Simulation summary

| crystal | space group | system | method | remark | result | experiment |
|---|---|---|---|---|---|---|
| orthorhombic BiCuS2 | Pnma | uniaxial strain ∥ [001]: -0.8% | PET-OMat-S+D3(BJ) (machine-learned potential) | - | cell volume per atom 21 Å^3/atom | unstrained BiCuS2 (Pnma): volume 21.81 Å³/atom (diffraction) |
| orthorhombic MoPt3 | Pmmm | - | PET-OMat-S (machine-learned potential) | - | formation energy per atom -0.3 eV per atom | - |
| cubic Ni4RhW | F-43m | - | r2SCAN+rVV10 | - | cell volume per atom 12 Å^3/atom | - |
| CdP2Si chalcopyrite | - | - | PBEsol | - | min. optical phonon freq. at Γ (imag. as negative) 64.16 cm-1; average κL at 300 K 12.44 W m⁻¹ K⁻¹; κL (⊥ c, 300 K) 12.84 W m⁻¹ K⁻¹; lattice thermal conductivity κL along c at 300 K 11.62 W m⁻¹ K⁻¹; isotropic average of the lattice thermal conductivity tensor at 300 K in the absence of isotopic disorder 12.81 W m⁻¹ K⁻¹ | thermal conductivity 13.6 W/(m K) (295 K), thermal conductivity 13.6 W/(m K) (chalcopyrite, single crystal) |
| hcp Ag | - | sheared by +2.25% between the [11-20] and [0001] axes | SCC-DFTB (tight binding) | - | theoretical band gap 0.0 eV | unstrained Ag (phase not stated): band gap 0 eV (a metal, no gap) |
| monoclinic La2O7Ti2 | C2/m | - | PBEsol+U | - | cell volume per atom 17 Å^3/atom | La2O7Ti2 (P21): volume 12.65 Å³/atom (diffraction) |
| MgSiPAs | I212121 | - | PBEsol | - | compression modulus 69 GPa | - |
| tetragonal MgSSe2Zn2 | I-4m2 | - | PBEsol | - | formation energy per atom -0.9 eV per atom | - |
| H3SBr | R3m | +3% uniaxial strain along [1-100] | HSE06+D3 | - | unit cell dimension a 5.607 Å; density 2.421 g/cm³; average nearest-neighbor distance 1.553 Å; shortest center-to-vertex distance in the H coordination polyhedron 1.380 Å; first-shell H bond distance (max.) 1.386 Å; average transverse strain -1.477 % | - |
| orthorhombic Ba3O7Sr4 | Immm | - | r2SCAN+D4 | - | cell volume per atom 19 Å^3/atom | - |
| monoclinic Co2Fe | C2/c | uniaxial strain ∥ [010]: -1.2% | r2SCAN | - | net magnetic moment μ 2.0 Bohr magnetons per atom | - |
| monoclinic Ga2In3Sb5 | Cm | - | HSE06 | - | formation energy per atom -0.2 eV per atom | - |
| orthorhombic Ca2IrN2Pt | Pmmm | - | r2SCAN | doubtful | resistivity ρ at 300 K 5 micro-ohm cm | - |
| monoclinic Cu4S6SiSn | Cm | (001) plane strained biaxially by -1.2% | HSE06 | - | unit cell dimension a 6.457 Å; cell parameter along the b axis 11.14 Å; length of lattice vector c 6.272 Å; density 4.366 g/cm³; average nearest-neighbor distance 2.232 Å; shortest center-to-vertex distance in the Sn coordination polyhedron 2.350 Å | - |
| O3-LiMoO2 | - | at a pressure of 2 GPa | r2SCAN | - | unit cell dimension a 2.760 Å; length of lattice vector c 15.99 Å; density 6.371 g/cm³; average nearest-neighbor distance 2.059 Å; shortest center-to-vertex distance in the Li coordination polyhedron 2.040 Å; first-shell Li bond distance (max.) 2.040 Å | LiMoO2 (R-3m) at ambient pressure: a = 2.866, c = 15.474 Å (neutron powder diffraction) |
| triclinic GaGeKSSe3 | P1 | - | r2SCAN | - | cell volume per atom 29 Å^3/atom | - |